As measured, Mg2Ge (Fm-3m) has a shear modulus of 46.8 GPa (Voigt average from measured stiffnesses), a C11 of 118 GPa (single crystal, 298 K, adiabatic) and a C12 of 23 GPa. Calculations on antifluorite Mg₂Ge with SCAN yield a G (polycrystalline average) of 50.2 GPa, a polycrystalline elastic modulus E of 116 GPa, an aggregate Poisson's ratio of 0.160, an elastic stiffness c11 of 125 GPa, an elastic stiffness c12 of 22.8 GPa and an elastic stiffness c13 of 22.8 GPa.
Experimentally, YS (Fm-3m) has a shear modulus of 48.88 GPa (NaCl type, polycrystal), a Young's modulus of 125.5 GPa (single crystal, isotropic average of ultrasonic single-crystal elastic constants), a Poisson's ratio of 0.284 (NaCl type, polycrystal), a C11 of 250 GPa and a C12 of 20 GPa. With r²SCANh, we obtain for rock-salt YS (Fm-3m) a G (polycrystalline average) of 47.0 GPa, a polycrystalline elastic modulus E of 122 GPa, an aggregate Poisson's ratio of 0.300, an elastic stiffness c11 of 244 GPa, an elastic stiffness c12 of 31.1 GPa and an elastic stiffness c13 of 31.1 GPa.
With RPBE, we obtain for orthorhombic LaGaO3 (Pnma) a G (polycrystalline average) of 70.2 GPa, a polycrystalline elastic modulus E of 181 GPa, an aggregate Poisson's ratio of 0.287, an elastic stiffness c11 of 201 GPa, an elastic stiffness c12 of 94.8 GPa and an elastic stiffness c13 of 90.9 GPa.
With r2SCAN meta-GGA, we obtain for NdScO3 (Pnma) a G (polycrystalline average) of 88.6 GPa, an aggregate Poisson's ratio of 0.282 and an elastic stiffness c44 of 90.3 GPa.
When ScB2 (P6/mmm) is measured, the Young's modulus is 480 GPa (experiment quoted from Levchenko et al.). With r²SCANh, we obtain for AlB2-type ScB2 (P6/mmm) a G (polycrystalline average) of 210 GPa, a polycrystalline elastic modulus E of 466 GPa, an aggregate Poisson's ratio of 0.111, an elastic stiffness c11 of 526 GPa, an elastic stiffness c12 of 48.1 GPa and an elastic stiffness c13 of 61.8 GPa.
Calculations on PbBrF (P4/nmm) with BEEF-vdW yield a G (polycrystalline average) of 10.8 GPa, a polycrystalline elastic modulus E of 27.1 GPa, an aggregate Poisson's ratio of 0.250, an elastic stiffness c11 of 58.7 GPa, an elastic stiffness c12 of 23.4 GPa and an elastic stiffness c13 of 12.8 GPa.
Experiment gives EuTe (Fm-3m) a C11 of 93.6 GPa (single crystal, 77.6 K, ultrasonic velocities) and a C12 of 6.7 GPa (77.6 K). With B3LYP, we obtain for rock-salt EuTe (Fm-3m) a G (polycrystalline average) of 21.8 GPa, a polycrystalline elastic modulus E of 53.3 GPa, an aggregate Poisson's ratio of 0.223, an elastic stiffness c11 of 74.6 GPa, an elastic stiffness c12 of 10.8 GPa and an elastic stiffness c13 of 10.8 GPa.
Calculations on jadarite NaLiHSiB₃O₈ with r²SCAN+rVV10 yield a G (polycrystalline average) of 38.3 GPa, a polycrystalline elastic modulus E of 94.8 GPa, an aggregate Poisson's ratio of 0.239, an elastic stiffness c11 of 129 GPa, an elastic stiffness c12 of 31.2 GPa and an elastic stiffness c13 of 13.4 GPa.
Calculations on Re2P (Pnma) with HSE06+D3 yield a G (polycrystalline average) of 234 GPa, a polycrystalline elastic modulus E of 580 GPa, an aggregate Poisson's ratio of 0.238, an elastic stiffness c11 of 784 GPa, an elastic stiffness c12 of 243 GPa and an elastic stiffness c13 of 240 GPa.
Calculations on mullite-type BiMn₂O₅ with r²SCAN0 yield a G (polycrystalline average) of 79.5 GPa, a polycrystalline elastic modulus E of 203 GPa, an aggregate Poisson's ratio of 0.278, an elastic stiffness c11 of 168 GPa, an elastic stiffness c12 of 111 GPa and an elastic stiffness c13 of 87.3 GPa.
Calculations on BaMn₂P₂ (I4/mmm) with vdW-DF3-opt2 yield a G (polycrystalline average) of 50.4 GPa, a polycrystalline elastic modulus E of 128 GPa, an aggregate Poisson's ratio of 0.270, an elastic stiffness c11 of 150 GPa, an elastic stiffness c12 of 74.4 GPa and an elastic stiffness c13 of 67.3 GPa.
In experiments on B6O (R-3m), the shear modulus is 204 GPa and the Young's modulus is 484 GPa (polycrystal, 99% dense, pulse-echo ultrasound). Calculations on B6O (R-3m) with r²SCAN0 yield a G (polycrystalline average) of 230 GPa, a polycrystalline elastic modulus E of 526 GPa, an aggregate Poisson's ratio of 0.145, an elastic stiffness c11 of 645 GPa, an elastic stiffness c12 of 133 GPa and an elastic stiffness c13 of 48.7 GPa.
Calculations on nickelphosphide (Ni₃P) with r²SCAN+rVV10 yield a G (polycrystalline average) of 65.5 GPa, a polycrystalline elastic modulus E of 179 GPa, an aggregate Poisson's ratio of 0.369, an elastic stiffness c11 of 295 GPa, an elastic stiffness c12 of 201 GPa and an elastic stiffness c13 of 189 GPa.
Calculations on CoBr2 (P-3m1) with r²SCAN+D3 (remark: D3 may have made this false) yield a G (polycrystalline average) of 13.0 GPa, a polycrystalline elastic modulus E of 33.3 GPa, an aggregate Poisson's ratio of 0.279, an elastic stiffness c11 of 73.1 GPa, an elastic stiffness c12 of 27.3 GPa and an elastic stiffness c13 of 8.8 GPa.
In the lab, Fe3O4 (Fd-3m) shows a shear modulus of 55.5 GPa (ultrasonic interferometry in a multi-anvil press), a Young's modulus of 230 GPa (cubic, polycrystal, 293 K), a Poisson's ratio of 0.26 (magnetite, isotropic polycrystalline average), a C11 of 273 GPa (magnetite, single crystal, 298 K) and a C12 of 104 GPa (magnetite, spinel, single crystal, 298 K). Calculations on inverse spinel Fe₃O₄ with AM05 yield a G (polycrystalline average) of 57.2 GPa, a polycrystalline elastic modulus E of 155 GPa, an aggregate Poisson's ratio of 0.355, an elastic stiffness c11 of 243 GPa, an elastic stiffness c12 of 145 GPa and an elastic stiffness c13 of 145 GPa.
Measurements on NaCl (Fm-3m) find a shear modulus of 14.4 GPa (halite), a Young's modulus of 40.1 GPa, a Poisson's ratio of 0.25 (298 K), a C11 of 48.7 GPa (cubic, single crystal, 298 K) and a C12 of 12.6 GPa (single crystal). Calculations on NaCl with BLYP yield a G (polycrystalline average) of 13.4 GPa, a polycrystalline elastic modulus E of 33.4 GPa, an aggregate Poisson's ratio of 0.246, an elastic stiffness c11 of 41.4 GPa, an elastic stiffness c12 of 12.2 GPa and an elastic stiffness c13 of 12.2 GPa.
As measured, CaF2 (Fm-3m) has a shear modulus of 44.4 GPa (fluorite), a Young's modulus of 111 GPa (polycrystal), a Poisson's ratio of 0.29 (cubic, polycrystal, 293 K), a C11 of 165 GPa (fluorite, single crystal, 298 K) and a C12 of 43.98 GPa (single crystal, 298 K). With HSEsol, we obtain for fluorite CaF₂ a G (polycrystalline average) of 45.2 GPa, a polycrystalline elastic modulus E of 116 GPa, an aggregate Poisson's ratio of 0.287, an elastic stiffness c11 of 175 GPa, an elastic stiffness c12 of 49.2 GPa and an elastic stiffness c13 of 49.2 GPa.
Calculations on sphene (CaTiSiO₅) (C2/c) with r²SCAN+D3 yield a G (polycrystalline average) of 73.7 GPa, a polycrystalline elastic modulus E of 188 GPa, an aggregate Poisson's ratio of 0.275, an elastic stiffness c11 of 218 GPa, an elastic stiffness c12 of 82.0 GPa and an elastic stiffness c13 of 66.5 GPa.
Calculations on hP12-WB₂ with r²SCANh yield a G (polycrystalline average) of 251 GPa, a polycrystalline elastic modulus E of 607 GPa, an aggregate Poisson's ratio of 0.208, an elastic stiffness c11 of 643 GPa, an elastic stiffness c12 of 146 GPa and an elastic stiffness c13 of 198 GPa.
With revPBE, we obtain for marcasite-type FeSe₂ (Pnnm) a G (polycrystalline average) of 88.7 GPa, a polycrystalline elastic modulus E of 210 GPa, an aggregate Poisson's ratio of 0.186, an elastic stiffness c11 of 208 GPa, an elastic stiffness c12 of 38.5 GPa and an elastic stiffness c13 of 76.7 GPa.
As measured, CdF2 (Fm-3m) has a shear modulus of 33.01 GPa (fluorite, 295 K, Hill average of single-crystal constants, ultrasonic pulse), a Poisson's ratio of 0.358 (fluorite, 295 K, Hill average of single-crystal constants, ultrasonic pulse), a C11 of 184 GPa (cubic) and a C12 of 66.7 GPa. With PBE+D3, we obtain for fluorite CdF2 (Fm-3m) a G (polycrystalline average) of 28.8 GPa, a polycrystalline elastic modulus E of 78.7 GPa, an aggregate Poisson's ratio of 0.368, an elastic stiffness c11 of 170 GPa, an elastic stiffness c12 of 63.5 GPa and an elastic stiffness c13 of 63.5 GPa.
Calculations on benitoite-type BaTiSi₃O₉ with optB88-vdW yield a G (polycrystalline average) of 57.3 GPa, a polycrystalline elastic modulus E of 148 GPa, an aggregate Poisson's ratio of 0.287, an elastic stiffness c11 of 186 GPa, an elastic stiffness c12 of 66.9 GPa and an elastic stiffness c13 of 81.4 GPa.
Experimentally, LaB6 (Pm-3m) has a Young's modulus of 400 GPa, a Poisson's ratio of 0.2, a C11 of 474 GPa (single crystal, 200 K, ultrasonic) and a C12 of 18 GPa (single crystal, 200 K, ultrasonic). Calculations on LaB₆ (Pm3̄m) with BEEF-vdW yield a G (polycrystalline average) of 131 GPa, a polycrystalline elastic modulus E of 314 GPa, an aggregate Poisson's ratio of 0.199, an elastic stiffness c11 of 469 GPa, an elastic stiffness c12 of 25.9 GPa and an elastic stiffness c13 of 25.9 GPa.
Experimentally, Mn3Al2Si3O12 (Ia-3d) has a shear modulus of 93.35 GPa (garnet, 298 K, Hill average from single-crystal constants, resonance), a Poisson's ratio of 0.274 (garnet, 298 K, Hill average from single-crystal constants, resonance), a C11 of 309.5 GPa (spessartite, garnet, single crystal, 298 K, 95 mol% spessartite) and a C44 of 95.2 GPa (spessartite, garnet, single crystal, 298 K, 95 mol% spessartite). With r2SCAN meta-GGA, we obtain for spessartine (Mn₃Al₂Si₃O₁₂) a G (polycrystalline average) of 94.4 GPa, a polycrystalline elastic modulus E of 241 GPa, an aggregate Poisson's ratio of 0.276, an elastic stiffness c11 of 309 GPa, an elastic stiffness c33 of 309 GPa and an elastic stiffness c44 of 92.5 GPa.